{"formula": "LaNiSb2", "sg": "P4/nmm", "xc": "r2SCAN+rVV10", "net magnetic moment [μB/atom]": 0.00}
{"formula": "ScTiV2Ge2", "sg": "P4mm", "xc": "DFT-r2SCAN", "net magnetic moment [μB/atom]": 0.00}
{"formula": "CuBeBr3", "sg": "P2221", "xc": "r2SCAN+rVV10", "net magnetic moment [μB/atom]": 0.00}
{"formula": "ScTiN2", "sg": "I41/amd", "xc": "DFT-r2SCAN", "net magnetic moment [μB/atom]": 0.00}
{"formula": "SrCaTi2O6", "sg": "Pmn21", "xc": "DFT-r2SCAN", "net magnetic moment [μB/atom]": 0.00}
{"formula": "UAsTe", "sg": "P4/nmm", "measured": "UAsTe (I4/mmm): saturation moment per atom 0.43 μB (magnetization)", "xc": "DFT-r2SCAN", "remark": "the magnetic order is undecided", "net magnetic moment [μB/atom]": 0.85}
{"formula": "MnNi3Ga3Si2", "sg": "Cm", "xc": "DFT-r2SCAN", "net magnetic moment [μB/atom]": 0.00}
{"formula": "CsPt4Zn2", "sg": "P4/mmm", "xc": "DFT-PBE", "net magnetic moment [μB/atom]": 0.00}
{"formula": "SnI2", "sg": "P-3m1", "xc": "HSE06+D3", "net magnetic moment [μB/atom]": 0.00}
{"formula": "LaAuSn", "sg": "P63mc", "xc": "DFT-r2SCAN", "net magnetic moment [μB/atom]": 0.00}
{"formula": "LiGaS2", "sg": "Pna21", "xc": "r2SCAN+rVV10", "net magnetic moment [μB/atom]": 0.00}
{"formula": "MgRhAu", "sg": "P4/nmm", "xc": "DFT-r2SCAN", "remark": "the magnetic order is undecided", "net magnetic moment [μB/atom]": 0.00}
{"formula": "ZnSnAs2P12", "sg": "Pnma", "xc": "DFT-r2SCAN", "net magnetic moment [μB/atom]": 0.00}
{"formula": "RbPbF3", "sg": "R3c", "xc": "DFT-r2SCAN", "net magnetic moment [μB/atom]": 0.00}
{"formula": "Sc2Au3", "sg": "I4/mmm", "xc": "DFT-r2SCAN", "net magnetic moment [μB/atom]": 0.00}
{"formula": "K3Bi7Se12", "sg": "P-3", "xc": "r2SCAN+rVV10", "net magnetic moment [μB/atom]": 0.00}
{"formula": "AlVMoO7", "sg": "P-1", "xc": "DFT-r2SCAN", "net magnetic moment [μB/atom]": 0.00}
{"formula": "Pd8Sb", "sg": "I4/mmm", "xc": "DFT-r2SCAN", "net magnetic moment [μB/atom]": 0.00}
{"formula": "LaThPbAs", "sg": "P4/nmm", "xc": "DFT-r2SCAN", "net magnetic moment [μB/atom]": 0.00}
{"formula": "CuAu-ordered CuInTe2", "xc": "r2SCAN+rVV10", "net magnetic moment [μB/atom]": 0.00}
{"formula": "KPd5Pb3", "sg": "P4/mmm", "xc": "DFT-r2SCAN", "net magnetic moment [μB/atom]": 0.00}
{"formula": "LuSF", "sg": "R-3m", "xc": "DFT-r2SCAN", "net magnetic moment [μB/atom]": 0.00}
{"formula": "NaPaF6", "sg": "P42/m", "xc": "DFT-r2SCAN", "net magnetic moment [μB/atom]": 0.00}
{"formula": "YbNiGe", "sg": "Pnma", "xc": "DFT-r2SCAN", "net magnetic moment [μB/atom]": 0.00}
{"formula": "MgPd2Tl2Pb", "sg": "R3m", "xc": "DFT-r2SCAN", "net magnetic moment [μB/atom]": 0.00}
{"formula": "Al7N5", "sg": "P3m1", "xc": "DFT-r2SCAN", "net magnetic moment [μB/atom]": 0.00}
{"formula": "NaCa5TaO8", "sg": "Immm", "xc": "DFT-r2SCAN", "net magnetic moment [μB/atom]": 0.00}
{"formula": "K4ZnP2", "sg": "R-3m", "xc": "DFT-r2SCAN", "net magnetic moment [μB/atom]": 0.00}
{"formula": "TaON", "sg": "P213", "xc": "DFT-r2SCAN", "net magnetic moment [μB/atom]": 0.00}
{"formula": "2H-SnS2", "sg": "P-3m1", "xc": "HSE06+D3", "net magnetic moment [μB/atom]": 0.00}
{"formula": "La2ON", "sg": "P4/mmm", "xc": "DFT-r2SCAN", "net magnetic moment [μB/atom]": 0.00}
{"formula": "Zr2WTc", "sg": "Fm-3m", "xc": "r2SCAN+rVV10", "net magnetic moment [μB/atom]": 0.00}